Task: estimate the HSE12s result for Sc3Pd2Zn7 [C2/m, monoclinic].
Answer: DOS within ~0.4 eV of EF 0.547 states/eV per atom

Task: estimate the rMS-RPBEl result for Ba3ScTi2O9 [P-3m1, trigonal].
Answer: DOS within ~0.4 eV of EF 0.544 states/eV per atom and maximum site-projected spin moment 0.000 μ_B

Q: What does r2SCAN+D3(BJ)-ATM give for the (010) surface of ScPd [Cmcm] (9.8 Å film)?
A: The DOS within ~0.2 eV of EF is 0.684 states/eV per atom.

Task: estimate the r2SCAN+rVV10 result for the As_Bi defect in monoclinic Ba2BiTaO6 (sublattice concentration 1/4).
Answer: substitution energy -0.1 eV

Task: estimate the hybrid DFT (HSE06) result for diaspore-type HGaO2.
Answer: E_form -1.6 eV atom⁻¹
Experimentally, it has a formation enthalpy of -705.1 kJ/mol (powder, from solubility measurements and heat-capacity entropy).

Task: estimate the BEEF-vdW result for the neutral V_Ba defect (site 2 of 3) in Ba3LaTi4O12 [P4/mmm, tetragonal] (pure-element reservoirs, 40-atom supercell) (remark: doubtful: it includes the strain energy of another functional's geometry).
Answer: defect formation energy 3.8 eV

Q: What does DFT (r2SCAN) give for La substituting for Y in a sheet of YI3 (1 in 8)?
A: The theoretical largest energy gap near the Fermi level is 3.488 eV and the theoretical occupied-unoccupied gap is 3.488 eV.

Q: What does r2SCAN+D3(BJ) give for In2AlGa3Se6 [Cm]?
A: The hole effective mass mh* harmonically averaged over directions is 2.401 m_e and the InGa2Se3–InAl2Se3 mixing energy (C2/m endmembers as reference) is -3.695 meV/atom.

Q: What does DFT-PBEsol give for the (001) surface plane of CaPtGa2 [Cmcm, orthorhombic] (3.5 Å slab)?
A: The surface energy γ is 1.2 J/m2.

Q: What does DFT-PBEsol give for the neutral V_Ag defect in YPtAg2 [I4/mmm, tetragonal] (cell size N_atoms = 36)?
A: The DOS within ~0.4 eV of EF is 0.302 states/eV per atom.

Task: estimate the DFT-PBEsol result for the (010) surface of TlInF3 [C2/m] (8.7 Å film).
Answer: CBM depth below vacuum 3.5 eV

Q: What does GW (G₀W₀@HSE06) give for AlN [Fm-3m]?
A: The theoretical largest energy gap near the Fermi level is 6.667 eV and the theoretical occupied-unoccupied gap is 6.667 eV.
In the lab, AlN (wurtzite, P63mc) shows a band gap of 6.2 eV (300 K, direct).

Q: What does HSEsol give for the (11-20) surface of Ca4MgTe5 [R-3m] (4.4 Å film)?
A: The E_vac − E_VBM is 5.3 eV.

Task: estimate the SOGGA11 result for the neutral V_Ge defect in YRhGe [Pnma, orthorhombic] (pure-element reservoirs, 24-atom supercell) (remark: doubtful: it includes the strain energy of another functional's geometry).
Answer: defect formation energy 2.7 eV

Task: estimate the DFT (r2SCAN) result for the neutral Ca_La defect in CaLaPt4 [F-43m, cubic] (cell size N_atoms = 24).
Answer: mean outward relaxation of the nearest neighbours around the defect -0.025 Å and max. displacement of host atoms 0.080 Å

Task: estimate the hybrid DFT (HSE06) result for the neutral Fe_Al defect in FeAlF6 [R-3, rhombohedral] (cell size N_atoms = 32).
Answer: mean outward relaxation of the nearest neighbours around the defect 0.113 Å and max. displacement of host atoms 0.210 Å

Task: estimate the GAM result for the (100) surface plane of Mn3Ga2Al [Cmmm, orthorhombic] (7.6 Å slab) (remark: doubtful: it includes the strain energy of another functional's geometry).
Answer: surface energy γ 1.5 J/m2

Task: estimate the hybrid DFT (HSE06) result for the (11-20) surface plane of SrGa5 [P6/mmm, hexagonal] (9.1 Å slab).
Answer: theoretical energy gap 0.0 eV

Task: estimate the DFT (r2SCAN) result for the (11-20) surface plane of CuSiAsS [R3m, rhombohedral] (3.8 Å slab).
Answer: CBM depth below vacuum 4.0 eV

Task: estimate the hybrid DFT (HSE06) result for K4Ag2SbBi [Amm2, orthorhombic].
Answer: E_form -0.4 eV atom⁻¹

Task: estimate the BLYP result for the (100) surface plane of Zr3CP [Cmcm, orthorhombic] (6.9 Å slab) (remark: doubtful: it includes the strain energy of another functional's geometry).
Answer: surface energy γ 2.0 J/m2

Q: What does hybrid DFT (HSE06) give for the neutral H_i defect in Cd4ZnS3Se2 [Cm, monoclinic] (cell size N_atoms = 30)?
A: The theoretical largest energy gap near the Fermi level is 1.680 eV and the theoretical occupied-unoccupied gap is 0.000 eV.

Task: estimate the DFT (r2SCAN) result for the Pb_Ag defect (4-fold site) in YAg6Al4 [P-6m2, hexagonal] (sublattice concentration 1/18).
Answer: cell parameter a 7.390 Å, unit-cell edge length c 4.263 Å, average bond length at the dopant site (4 nearest neighbors) 2.839 Å and atomic volume change ΔΩ/Ω0 2.034 %

Q: What does PBEsol+DMFT give for the (100) surface of LaRhPF [P4/nmm] (7.8 Å film)?
A: The max. long-lived d moment (PM state) is 0.072 μ_B, the largest instantaneous d-shell magnetic moment is 1.204 μ_B and the quasi-particle mass in units of the bare band mass is 1.052.

Q: What does HISS+SOC give for the (010) surface plane of LaInO3 [P21/m, monoclinic] (8.2 Å slab)?
A: The E_vac − E_VBM is 6.6 eV.

Task: estimate the hybrid DFT (HSE06) result for the (110) surface of HfTi2AlN [Cmcm] (6.0 Å film).
Answer: theoretical energy gap 0.0 eV

Task: estimate the DFT (r2SCAN) result for GaAl3N4 [Cc].
Answer: cell parameter a 10.78 Å, b 6.223 Å and unit-cell edge length c 5.392 Å

Task: estimate the rev-vdW-DF2 result for TiNbSi [P31m, trigonal].
Answer: DOS within ~0.4 eV of EF 0.798 states/eV per atom

Q: What does BEEF-vdW give for the neutral Sb_Bi defect in K2Ca2SbBi [P4mm, tetragonal] (pure-element reservoirs, 24-atom supercell) (remark: doubtful: it includes the strain energy of another functional's geometry)?
A: The defect formation energy is -0.4 eV.

Task: estimate the GAM result for Mg4Pd6BiSb [C2/m, monoclinic].
Answer: E_form -0.6 eV atom⁻¹

Q: What does DFT (r2SCAN) give for a thin film exposing the (001) face of Fe4Al3 (≈10-Å-thick layer, film plane {100} in the underlying cubic frame)?
A: The magnetization M is 1.3 Bohr magnetons per atom.

Task: estimate the hybrid DFT (HSE06) result for Ru2RhCoAl4 [R3m, rhombohedral].
Answer: theoretical energy gap 0.0 eV